Within DFT (LDA), hcp scandium (P6<sub>3</sub>/mmc) is found to have a longitudinal speed of sound of 5.79 km/s, a transverse speed of sound of 3.33 km/s and a Debye temperature of 390 K. In the lab, it shows a longitudinal speed of sound of 5.57 km/s (polycrystal, transducer transit time), a transverse speed of sound of 3.07 km/s (polycrystal, transducer transit time) and a Debye temperature of 360 K (low-temperature value).

samarium orthochromite (Pnma) was studied in r2SCAN+rVV10, where its longitudinal speed of sound equals 6.79 km/s, its transverse speed of sound equals 3.70 km/s and its Debye temperature equals 548 K.